Calculations on HfVO4 (hafnium vanadium oxide) (Cmmm, orthorhombic) with SevenNet-0 (machine-learned potential) yield a volume of 12 Å³ per atom.
Calculations on In4SeS3 (P1, triclinic) (-0.75% (001) biaxial strain) with r²SCAN+D3(BJ) yield a volume of 24 Å³ per atom.
When ZnO (P63mc) is measured, the volume is 11.90 Å³/atom (298 K, diffraction). With vdW-DF-cx, we obtain for ZnO (P63/mmc) a volume of 14 Å³ per atom.
In the lab, CsMn2P2 (I4/mmm) shows a volume of 23.87 Å³/atom (diffraction). With DFT (PBE), we obtain for CsMn2P2 (cesium manganese phosphide) (I4/mmm, tetragonal) a volume of 22 Å³ per atom.
In the lab, unstrained BaAgAs (P63/mmc) shows a volume of 27.32 Å³/atom (diffraction). Calculations on BaAgAs (barium silver arsenide) (P6_3/mmc, hexagonal) (-0.75% [0001] uniaxial strain) with SevenNet-l3i5+D3(BJ) (machine-learned potential) yield a volume of 27 Å³ per atom.
With PET-OMat-S (machine-learned potential), we obtain for TiPdSi2 (Pmc21) a volume of 15 Å³ per atom.
With MACE-MPA-0 (machine-learned potential), we obtain for SrPbRu2O6 (strontium lead ruthenium oxide) (I-42m, tetragonal) (+1% (110) biaxial strain) a volume of 13 Å³ per atom.
Calculations on SnTiO3 (tin titanium oxide) (Amm2, orthorhombic) with DFT-LDA yield a volume of 12 Å³ per atom.
In the lab, unstrained SiC (24-layer polytype, R3m) shows a volume of 10.37 Å³/atom (diffraction). With Tersoff (force field), we obtain for 24R-silicon carbide (R3m, rhombohedral) (+2.4% (0001) biaxial strain) a volume of 10 Å³ per atom.
Experimentally, CdTe (F-43m) has a volume of 34.01 Å³/atom (diffraction). Calculations on rock salt cadmium telluride (Fm-3m, cubic) with DFT (PBEsol) yield a volume of 27 Å³ per atom.
With DFT (PBEsol), we obtain for Pb2ZrTaO6 (P4/mmm) a volume of 14 Å³ per atom.
With DFT (PBE), we obtain for HfTiW2Si4 (hafnium titanium tungsten silicide) (Pm, monoclinic) a volume of 15 Å³ per atom.